According to SCAN+rVV10, β1-Cu3Al in Fm-3m (+1.5% biaxial strain in the (110) plane) has a density of states within about 0.2 eV of the Fermi level of 0.254 states/eV per atom, a mean Fermi velocity of 12.20 10⁵ m/s, an energy relative to the unstrained cell of 2.920 meV/atom and a mean in-plane stress, positive in tension of 3.941 GPa.
According to GFN1-xTB (tight binding), ordered Ga0.5Al0.5P0.5As0.5 in P3m1 ((0001) biaxial strain, ε = -1.5%) has an energy relative to the unstrained cell of 4.687 meV/atom and a mean in-plane stress, positive in tension of -2.330 GPa.
At the EAM (force field) level, CoNi5Pt6 in Cmmm shows a shear modulus (Hill average) of 58.04 GPa, a Young's modulus (Hill average) of 159.9 GPa, a Poisson's ratio (Hill average) of 0.377, a longitudinal speed of sound in a polycrystal of 4.206 km/s, a transverse speed of sound in a polycrystal of 1.867 km/s and an elastic Debye temperature of 269.2 K.
According to HSE06+D3(BJ), C16H6F4N2O2 in P21/c (pressurized to 2 GPa) has a computed band gap of 1.68 eV.
According to r2SCAN+SOC, AsBTi2 in Cmcm has a computed band gap of 0.00 eV.
At the GGA-PBEsol level, AgGa3La2Pd3Pt in Cm shows a volume of 19.2 Å³ per atom.
According to optB88-vdW, C20H16Br4FeS8Se8 in P-1 has a magnetic moment of 0.08 μB per atom.
According to r2SCAN+D3(BJ), C9H7As3 in P-1 has a density of 2.155 g/cm³, a mean distance to the nearest neighbour of 1.255 Å, a lattice constant a of 4.150 Å, a lattice constant b of 9.601 Å, a lattice constant c of 13.59 Å and a mean distance from the As site to its first shell of neighbours of 1.831 Å.
At the OFR2 level, Cu2SnSb in P-6m2 (on the lattice of Ni2SnSb) shows a density of states within about 0.2 eV of the Fermi level of 0.349 states/eV per atom.
At the sX-LDA level, As2N2OSTh4 in C222 shows an onset of strong absorption (10 per μm) of 1.486 eV, a reflectance at 589 nm of 35.47 %, a refractive index at 589 nm of 3.788, an extinction coefficient at 589 nm of 0.747, a refractive index at 193 nm of 1.678 and an extinction coefficient at 193 nm of 1.706.
According to r²SCAN, scheelite-type yttrium vanadate (uniaxial strain ε = -1.5% along [001]) (remark: doubtful) has an electron effective mass of 3.22 electron masses.
At the GFN1-xTB (tight binding) level, carborundum in P3m1 ((11-20) biaxial strain, ε = +2%) shows a volume of 11.6 Å³ per atom. Experimentally, unstrained SiC (R3m) has a volume of 10.33 Å³/atom (diffraction).
At the BLYP level, IrNiPd4 in Amm2 shows a magnetic moment of 0.37 μB per atom.
According to HSE06+D3, Ge2H2Cl4 in P21/c (remark: doubtful) has a hole mass (harmonic mean over directions) of 8.836 m_e.
According to rev-vdW-DF2, Ce2Cl2Ge in P-3m1 (pressurized to 8 GPa) has a magnetic moment of 0.34 μB per atom.
According to MACE-MPA-0 (machine-learned potential), Pb2Rh6SnTi3 in Immm has a volume of 16.3 Å³ per atom.
According to rev-vdW-DF2, GeILaMg in R-3m has a volume of 31.3 Å³ per atom.
At the GGA-PBEsol level, C3Ga3Sc in P63/mmc shows a computed smallest direct gap of 1.539 eV.
At the r²SCAN level, Ba2Pd4Sn3Bi in P-4m2 shows a density of states within about 0.2 eV of the Fermi level of 0.559 states/eV per atom.
At the r2SCAN+D4 level, CH6N4O4 in P21/c (pressurized to 6 GPa) shows a computed smallest direct gap of 2.166 eV.
At the DFT-LDA level, Br6CdGe2 in P-31m shows a computed band gap of 2.35 eV.
At the HSE level, KN5O2Si in P21/c shows a computed band gap of 2.67 eV.
According to M05, Cl6RaSi in R-3 has a computed smallest direct gap of 5.362 eV.
At the HSE level, Cd4HgSe2Te3 in R3m (+3.6% uniaxial strain along [11-20]) shows a computed smallest direct gap of 0.642 eV, an energy relative to the unstrained cell of 5.378 meV/atom and a uniaxial stress, positive in tension of 1.522 GPa.
According to r²SCAN, NTi3Zr3 in P1 (pressurized to 1.5 GPa) has a volume of 17.9 Å³ per atom.
According to HSE, SnTa2 in I4/mmm has a bulk modulus of 181 GPa.
At the HSE06@PBE level, Hf2KLaO6 in Amm2 (pressurized to 2.5 GPa) shows a computed band gap of 5.43 eV.
According to PBE0-1/3, fcc argon in Fm-3m has a computed smallest direct gap of 11.75 eV. In experiments on it, the band gap is 14.2 eV (fcc).
At the PBEsol+SOC level, LaCrC2 in Amm2 (at 2 GPa) shows a largest spin moment on one atom of 1.395 μB and a largest orbital moment on one atom, in size of 0.009 μB.
At the LDA+SOC level, ordered In2Ga0.5Al0.5Pd in P-6m2 shows a density of states within about 0.2 eV of the Fermi level of 0.402 states/eV per atom.
According to r²SCAN, Co2LaP in Cmmm (ferromagnetic) has a density of states within about 0.4 eV of the Fermi level of 0.673 states/eV per atom, a spin polarisation near the Fermi level of -1.52 % and a largest spin moment on one atom of 0.707 μB.
According to HSE06+D3, BiAs5Se6Te3 in P3m1 has a computed smallest direct gap of 0.653 eV.